DFT results

BaSrHfTiO6 (F-43m), at 5 GPa by PBEsol → static dielectric constant κ 70.4
w-BN (P63mc), -1.6% biaxial strain in the (11-20) plane by PBEsol → static dielectric constant κ 6.7 [experiment: unstrained BN (phase not stated): static permittivity = 4.1 (bulk material)]
wurtzite beryllium oxide (P6$_3$mc), +2.25% shear strain between [0001] and [11-20] by PBEsol → static dielectric constant κ 7.1 [experiment: unstrained BeO (P63mc): static permittivity = 6.5 (ceramic, at 1 MHz)]
elpasolite dipotassium sodium hexafluoroaluminate, +2% biaxial strain in the (111) plane by PBEsol → static dielectric constant κ 8.4
ordered Sc$_{0.8}$In$_{0.2}$N (C2/m) by r²SCAN+D3(BJ)-ATM → static dielectric constant κ 41.3
beta-silicon nitride, -2.4% biaxial strain in the (0001) plane by r²SCAN → static dielectric constant κ 7.7 [experiment: unstrained Si3N4 (β, P63/m): static permittivity = 7.9 (ceramic, 298 K)]
ordered Al$_{0.5}$In$_{0.5}$N (R$\bar{3}$m), on the lattice of ScInN2 by PBEsol (remark: doubtful) → static dielectric constant κ 111.5
Ga3AlP4 (Amm2), -0.75% biaxial strain in the (001) plane by PBEsol → static dielectric constant κ 12.1
4H-silicon carbide, started as P63mc (form 1) by PBEsol → static dielectric constant κ 10.6 [experiment: static permittivity = 9.7 (4H, 300 K)]
NaMgAs (P4/nmm), -1.5% uniaxial strain along [100] by PBEsol (remark: doubtful) → static dielectric constant κ 16.5
CaSnMoO6 (P312) by PBEsol → static dielectric constant κ 25.4
zinc-blende cadmium sulfide (F$\bar{4}$3m), at 3 GPa by PBE (remark: doubtful) → static dielectric constant κ 9.5 [experiment: CdS (P63mc) at ambient pressure: static permittivity = 9.02 (300 K, for shear acoustic mode)]
ordered Mg$_{0.75}$Zn$_{0.25}$O (Pmmm), -1% uniaxial strain along [100] by PBEsol → static dielectric constant κ 12.5
fluorite-type strontium chloride, +2% biaxial strain in the (001) plane by r²SCAN+D3(BJ)-ATM → static dielectric constant κ 7.7 [experiment: unstrained SrCl2 (Fm-3m): static permittivity = 9.19 (298 K)]
tin dioxide (I4$_1$/amd), on the lattice of TiO2 by PBE → static dielectric constant κ 9.6 [experiment: unstrained SnO2 (cassiterite, P42/mnm): static permittivity = 14 (natural mineral grains)]
scandium aluminate (R$\bar{3}$) by LDA → static dielectric constant κ 14.8
α-cesium chloride (Pm$\bar{3}$m), -1.5% biaxial strain in the (001) plane by PBEsol → static dielectric constant κ 7.8 [experiment: unstrained CsCl (Pm-3m): static permittivity = 7.2 (table mostly at 300 K)]
BeHgZn2S4 (P3m1) by PBE (remark: doubtful) → static dielectric constant κ 11.5
ordered Mg$_{0.5}$Cd$_{0.25}$Zn$_{0.25}$O (P4mm) by PBE → static dielectric constant κ 24.9
NaIO$_2$F$_2$ (Cmcm), -1.2% biaxial strain in the (010) plane by PBEsol → static dielectric constant κ 8.4
tetragonal lead titanate (P4mm), -1% biaxial strain in the (001) plane by PBE → static dielectric constant κ 30.7 [experiment: unstrained PbTiO3 (perovskite, P4mm): static permittivity = 200 (approximate value)]
zinc-blende ZnS (F$\bar{4}$3m), at 2 GPa by PBE → static dielectric constant κ 9.0 [experiment: ZnS (sphalerite, F-43m) at ambient pressure: static permittivity = 7.9 (at radio frequency)]
GeZrO4 (Cmmm) by PBEsol → static dielectric constant κ 24.4
calcium iodide (Pnnm) by r²SCAN+D4 → static dielectric constant κ 7.1
Rb2PtF6 (P-3m1) by r²SCAN → static dielectric constant κ 5.5
ordered Ba$_{0.5}$Sr$_{0.5}$ZrO$_3$ (Amm2), on the lattice of BaSrTi2O6 by PBEsol → static dielectric constant κ 36.7
Ca2VN3 (C2/c), at 2 GPa by PBEsol → static dielectric constant κ 16.8
SrCaO2 (R-3m) by LDA → static dielectric constant κ 16.6
perite PbBiO$_2$Cl, -3% biaxial strain in the (100) plane by PBEsol → static dielectric constant κ 23.2
alpha-cristobalite-like carbon dioxide, -3.6% biaxial strain in the (001) plane by PBEsol → static dielectric constant κ 6.6 [experiment: unstrained CO2 (Pa-3): static permittivity = 2.12 (polycrystal, 96% dense, time-domain reflectometry)]
B$_3$AlN$_4$ (P$\bar{4}$3m) by PBEsol → static dielectric constant κ 8.7
KPCO (R3m) by PBEsol → static dielectric constant κ 6.0